Formula; Symmetry; System; Method; Remark; Result; experiment
W₂Se₃Te; P3m1; -0.5% (0001) biaxial strain; rev-vdW-DF2; -; "directionally averaged hole effective mass (harmonic mean) 1.114 mₑ; total energy per atom referenced to zero strain 0.761 meV per atom; ⟨σ∥⟩ (tension positive) -1.056 GPa"; -
barium zirconium titanium oxide (Ba₂ZrTiO₆); P4/mmm; +3% (100) biaxial strain; revTPSS; doubtful; directionally averaged hole effective mass (harmonic mean) 1.246 mₑ; -
cesium tin chloride (CsSn₂Cl₅); I4/mcm; -; DFT-PBE; -; "a 8.228 Å; lattice parameter c 15.56 Å; mass density 3.451 g/cc; average nearest-neighbor distance ⟨dNN⟩ 2.788 Å; shortest Cs–X distance (X in the first shell) 3.676 Å; longest Cs–X distance (X = first-shell neighbor) 3.891 Å"; a = 8.153, c = 14.882 Å (diffraction)
indium aluminum gallium oxide (In₂AlGaO₆); Cm; -; DFT-r2SCAN; -; calculated energy band gap 1.97 eV; -
SnHfSe₂Te₂; -; sheet, biaxially strained in plane by +2.4%; DFT-PBEsol; -; vacuum work function 5.77 eV; -
Gd₅Si₃C; P6₃/mcm; -; PBE+U; -; average volume per atom 23.1 A^3/atom; -
rhombohedral Sb₂Se₃; -; -; PBE+D3; -; average volume per atom 27.4 A^3/atom; Sb2Se3 (Pnma): volume 27.09 Å³/atom (diffraction)
titanium tungsten aluminum carbide (TiWAlC); P6̄m2; at 8 GPa; DFT-PBEsol; -; average volume per atom 12.7 A^3/atom; -
GeZrO₄; P4̄m2; -; MACE-MPA-0 (machine-learned potential); -; average volume per atom 11.0 A^3/atom; GeZrO4 (I41/a): volume 10.41 Å³/atom (diffraction)
lithium oxide (LiO); P4₂/mmc; -; DFT-PBEsol; -; "mass density 1.829 g/cc; average nearest-neighbor distance ⟨dNN⟩ 1.905 Å; a 3.283 Å; lattice parameter c 3.866 Å; average distance from the Li site to its 4 nearest neighbors 1.905 Å"; LiO (P63/mmc): density 2.3 g/cm³
TaNbAsP; Cm; -1.5% biaxial strain in the (010) plane; DFT-PBE; -; average volume per atom 16.5 A^3/atom; -
Ga₂TeSe; -; sheet, uniaxially strained by +3% along a shortest lattice vector; PET-OMat-S+D3(BJ) (machine-learned potential); without LO-TO splitting; highest phonon wavenumber at q = 0 (without LO–TO splitting) 283 cm-1; -